Computed values

Within r2SCAN+rVV10, SnMo2S5Se in Cm is found to have a min. optical phonon freq. at Γ (imag. as negative) of 78.43 cm⁻¹.

Within N12, Cs2TeS2 in Cmc2_1 (remark: doubtful: it includes the strain energy of another functional's geometry) is found to have a formation energy from the elements of -0.8 eV per atom.

aluminum phosphide in P4_2/mnm ((100) plane strained biaxially by +1.5%, remaining dimensions unchanged) was studied in HSE06, where its theoretical energy gap equals 2.5 eV. As measured, unstrained AlP (F-43m) has a band gap of 2.5 eV.

Sr2PtH4 in I4/mmm was studied in HSE06, where its formation energy from the elements equals -0.7 eV per atom.

Within optB88-vdW, ordered Cs0.5K0.5H in R3m is found to have a Debye temperature derived from elastic moduli of 195.9 K.

MnCoTe in F-43m (+3% uniaxial strain along [111]) was studied in PET-OMat-S (machine-learned potential) (remark: without LO-TO splitting), where its highest phonon wavenumber at q = 0 (without LO–TO splitting) equals 229 cm⁻¹.

Within HSE12s, YSc3C2 in R-3m is found to have a N(E) within ~0.4 eV of EF of 0.443 states/eV per atom, an isotropic shear modulus μ (Hill approximation) of 52.93 GPa, a Hill Young's modulus EH of 131.5 GPa, an elastic modulus C11 of 218.9 GPa, an elastic modulus C12 of 54.01 GPa and an elastic modulus C13 of 25.31 GPa.

Within r2SCAN, AgCd2GaSe4 in I-4 is found to have a min. optical phonon freq. at Γ (imag. as negative) of 36.43 cm⁻¹.

Tl2LiIrCl6 in I4/m was studied in LDA, where its conduction-band effective mass equals 0.74 m_e.

FeVF6 in Fm-3m was studied in PET-OMat-S (machine-learned potential) (remark: not the ground state), where its polycrystalline P-wave velocity equals 7.479 km/s, its polycrystalline shear wave velocity equals 4.061 km/s and its Debye temperature derived from elastic moduli equals 545.8 K.

Within PBEsol+D3(BJ), ordered Si0.5Ge0.1Sn0.4 in I-4m2 is found to have a Debye temperature derived from elastic moduli of 336.1 K.

Within r2SCAN-L, NaAlSe2 in R3m is found to have a conduction-band effective mass of 0.43 m_e.

BeCu2GeSe4 in I-4 was studied in PBEsol+D3(BJ), where its theoretical energy gap equals 0.4 eV.

Within r2SCAN+D3(BJ), Ba2CdH6 in Fm-3m is found to have a total (electronic + ionic) dielectric constant of 19.

Within HSE06+D3(BJ), Sn2SiS2Se4 in P3m1 is found to have a theoretical minimum direct energy gap of 1.401 eV and a hole conductivity effective mass (directional harmonic mean) of 0.557 m_e.

Within HSE03, Sn2PbSi in P3m1 (at the lattice parameters of Sn2GeSi) is found to have a N(E) within ~0.2 eV of EF of 0.135 states/eV per atom.